According to GGA-PBEsol, ZnGeSi2N4 in I-4 (-3% uniaxial strain along [001]) has a calculated band gap of 0.00 eV.
When Th3Al2 (P4/mbm) is measured, the band gap is 0 eV (tetragonal, a metal, no gap). According to r²SCAN+SOC, Th<sub>3</sub>Al<sub>2</sub> in P4/mbm, #127 has a calculated band gap of 0.00 eV.
In experiments on SiO2 (phase not stated) at ambient pressure, the band gap is 9.0 eV (300 K). According to HSE06@PBE, SiO<sub>2</sub> in I4/mmm, #139 (at 3 GPa) has a calculated band gap of 7.18 eV.
At the HSE level, InAlO<sub>3</sub> in R3c, #161 shows a calculated band gap of 4.08 eV.
According to HSE06@PBE, ordered Mg<sub>0.5</sub>Zn<sub>0.5</sub>F<sub>2</sub> in Cmmm, #65 (-2.25% biaxial strain in the (001) plane, other dimensions held) has a calculated band gap of 7.80 eV.
According to PBE+D3(BJ), In2Al3SbAs4 in Cm has a calculated band gap of 0.18 eV.
According to PBE+D3(BJ), HfZrSnS<sub>6</sub> in P3m1, #156 has a calculated band gap of 0.80 eV.
At the r²SCAN level, WSe<sub>3</sub> in P-42<sub>1</sub>m, #113 (-0.8% biaxial strain in the (001) plane) shows a calculated band gap of 0.19 eV.
Measurements on MoSe1.5Te0.5 (alloy, P63/mmc) find an optical gap of 1.42 eV (1 layer, photoluminescence peak). According to PBE0, ordered MoSe<sub>1.5</sub>Te<sub>0.5</sub> in P3m1, #156 (-3% biaxial strain in the (0001) plane) has a calculated band gap of 1.80 eV.
Experiment gives MgTe (phase not stated) a band gap of 3.5 eV (approximate value). At the GW (G0W0 from PBEsol) level, MgTe in Fm-3m, #225 shows a calculated band gap of 1.20 eV.
According to GGA-PBE, Mg3NH3 in Pm-3m has a calculated band gap of 3.30 eV.
At the r²SCAN level, AgCuPdSn in Pm, #6 (+2.4% biaxial strain in the (100) plane, other dimensions held) shows a calculated band gap of 0.00 eV.